Simulation summary

* PtC2O2Cl2 (space group Cmcm): r2SCAN, of the electrons alone index of refraction (n) 1.605, birefringence 0.020
* orthorhombic lanthanum orthoferrite: HSE06 mean atomic volume 12.1 Å³/atom; vs experiment: volume = 12.14 Å³/atom (275 K, diffraction)
* Li8Sn (space group R-3): r²SCAN magnetic moment per atom 0.16 μ_B/atom
* Li8V9O12(AsO4)7 (space group Pm): r2SCAN+U (remark: the magnetic order is undecided) largest local moment 0.71 Bohr magnetons, saturation magnetization 0.12 T
* BaPbBr4 (space group Pmc21): r2SCAN+rVV10 mean atomic volume 31.9 Å³/atom
* FeRuO4 (space group I41md): r²SCAN crystallographic density Dx 5.92 g/cm³, cohesive energy 5.05 eV atom⁻¹
* Cs2BeCo2Se4 (space group P42/nnm): r²SCAN crystallographic density Dx 4.83 g/cm³, energy above the convex hull of competing phases 18 meV atom⁻¹, cohesive energy 3.60 eV atom⁻¹
* K7I5 (space group C2/m): HSEsol magnetic moment per atom 0.00 μ_B/atom
* KBiTe2 (space group I4/mcm): r2SCAN+rVV10 mean atomic volume 36.3 Å³/atom
* SrCaBiH (space group P4/nmm): r²SCAN formation energy -0.97 eV atom⁻¹
* PbCu2O2 (space group P21/c): r²SCAN formation energy -0.78 eV atom⁻¹
* LiLaCdAs2 (space group P3m1): HSE06 calculated Eg (direct) 1.36 eV
* Sr2IrH5 (space group P4/nmm): PBE magnetic moment per atom 0.00 μ_B/atom
* RbGeF3 (space group R3c): r²SCAN formation energy -2.61 eV atom⁻¹
* RbMn2PO (space group I4mm): r2SCAN+rVV10 magnetic moment per atom 0.00 μ_B/atom
* BaCo2Al9 (space group P6/mmm): r²SCAN crystallographic density Dx 3.89 g/cm³, energy above the convex hull of competing phases -61 meV atom⁻¹, cohesive energy 4.07 eV atom⁻¹, DOS at the Fermi level 0.13 per eV per atom